PBEsol gives Ca8SnGeP2 (space group I4/mmm) (at 3 GPa) a volume of 27.0 Å3/atom.
HSE06 predicts that corundum-type Ga2O3 has a volume of 9.6 Å3/atom. In the lab, Ga2O3 (C2/m) shows a volume of 10.44 Å³/atom (273 K, diffraction).
HSE06 gives In4As3P (space group Cm) a theoretical lowest direct bandgap of 0.641 eV.
optB88-vdW gives ScZrAu6 (space group P4/mmm) (in the ScZrRh6 lattice) an electronic density of states near the Fermi level (within about 0.2 eV) of 0.868 states/eV per atom.